DFT results

HfCoNiSi2 [F222], I-4m2 order | PET-OMat-S (machine-learned potential) | volume: 13.4 Å³/atom
Ag3Ni3Sn2 [Pm] | PBEsol | density: 10.01 g/cm³ | mean distance to the nearest neighbour: 2.597 Å | lattice constant a: 5.379 Å | lattice constant b: 4.255 Å | lattice constant c: 5.432 Å | β of the conventional cell: 100.4 °
orthorhombic Hf3SnO8 (hafnium tin oxide) [Pmm2], uniaxially strained by +2% along [100] | PBEsol | theoretical smallest direct gap: 2.430 eV
orthorhombic NbWHf2Ge8 (niobium tungsten hafnium germanide) [Pmmm] | AM05 | volume: 16.4 Å³/atom
monoclinic ordered Hf0.5Zr0.5O2 [Pc] | PBE | volume: 11.5 Å³/atom
MoCoSi [F-43m] | PBEsol | elastic constant C12: 163.7 GPa | elastic constant C44: 89.63 GPa | largest spin moment on one atom: 0.318 μB | Poisson's ratio (Hill average): 0.323 | longitudinal speed of sound in a polycrystal: 6.826 km/s | transverse speed of sound in a polycrystal: 3.488 km/s
TiO2-II [Pbcn], +0.5% uniaxial strain along [001] | Buckingham (force field) | lowest optical phonon at the zone centre (negative if imaginary): 225.1 cm⁻¹
rhombohedral LiBiO3 (lithium bismuth oxide) [R-3c] | WC | electron effective mass: 0.46 m_e
tetragonal CNNbZr [P4/mmm], under biaxial strain of -0.5% in the (001) plane | PBEsol | density of states within about 0.2 eV of the Fermi level: 0.352 states/eV per atom | mean Fermi velocity: 7.975 10⁵ m/s | energy relative to the unstrained cell: 1.307 meV/atom | mean in-plane stress, positive in tension: -3.566 GPa
Ni [Fm-3m], -0.75% biaxial strain in the (001) plane | PBEsol | density of states within about 0.2 eV of the Fermi level: 1.688 states/eV per atom | mean Fermi velocity: 2.836 10⁵ m/s | spin polarisation near the Fermi level: -79.48 % | largest spin moment on one atom: 0.716 μB [lab value: unstrained Ni (Fm-3m): ordered moment 0.62 μB (for Ni, neutron scattering)]
trigonal ordered Al0.25Ga0.75N [P3m1] | GFN1-xTB (tight binding) | volume: 12.8 Å³/atom
NaCl-type BrRb | LDA | theoretical smallest direct gap: 3.895 eV [lab value: band gap 7.2 eV]
HfSiO4 [R-3m] | r2SCAN | density: 8.113 g/cm³ | mean distance to the nearest neighbour: 1.942 Å | lattice constant a: 3.531 Å | lattice constant c: 15.39 Å | mean distance from the Si site to its 8 nearest neighbours: 2.016 Å [lab value: HfSiO4 (hafnon, zircon type, I41/amd): density 7 g/cm³]
trigonal Bi2Ga2GeTe7 [P3m1], at 3 GPa | r2SCAN+rVV10 | theoretical band gap: 0.00 eV
trigonal NaLiV2O4 (sodium lithium vanadium oxide) [P-3m1] | LDA (remark: doubtful: it includes the strain energy of another functional's geometry) | formation energy: -2.60 eV/atom
orthorhombic Au-Ag-Hg compound AuAgHg2 [Pmm2], under biaxial strain of -2.25% in the (001) plane | vdW-DF-cx | density of states at the Fermi level: 0.324 states/eV per atom